Formula & Space group & System & Theory & Mean atomic volume [Å3/atom] & measured \\
\hline
In₃N₇Sc₄ & R-3m & R-3m chemical order, 43% hetero-pairs & vdW-DF & 13 & - \\
AsNi₃Sr & P4/nmm & - & DFT-PBE & 17 & - \\
Co₅Ir₅Ru₂ & P3m1 & (0001) plane strained biaxially by -2.25% & DFT-PBEsol & 12 & - \\
CdZnO2 & P3m1 & -0.5% biaxial strain in the (0001) plane & DFT-PBEsol & 14 & - \\
CHfWZr & P-6m2 & uniaxial strain ε = -3% along [0001] & PET-OMat-S (machine-learned potential) & 16 & - \\
AuCdCuLa & F-43m & under 2 GPa pressure & SevenNet-l3i5 (machine-learned potential) & 22 & - \\
C₂Ge₂Si₃Zr & P3m1 & - & PET-MAD-S 1.6 (machine-learned potential) & 15 & - \\
La2ScAlO6 & I4/m & - & SevenNet-l3i5 (machine-learned potential) & 12 & - \\
silicon dioxide & P6₃22 & - & DFT-PBE & 16 & SiO2 (P3221): volume = 12.55 Å³/atom (diffraction) \\
HfSnS4 & P-3m1 & -1.6% uniaxial strain along [11-20] & r2SCAN+D3(BJ) & 22 & - \\
Zn2In2O5 & P63/mmc & - & SevenNet-l3i5 (machine-learned potential) & 13 & - \\
rhombohedral AlBiO₃ & R3c & uniaxial strain ε = -1.2% along [0001] & PET-MAD-S 1.6 (machine-learned potential) & 11 & - \\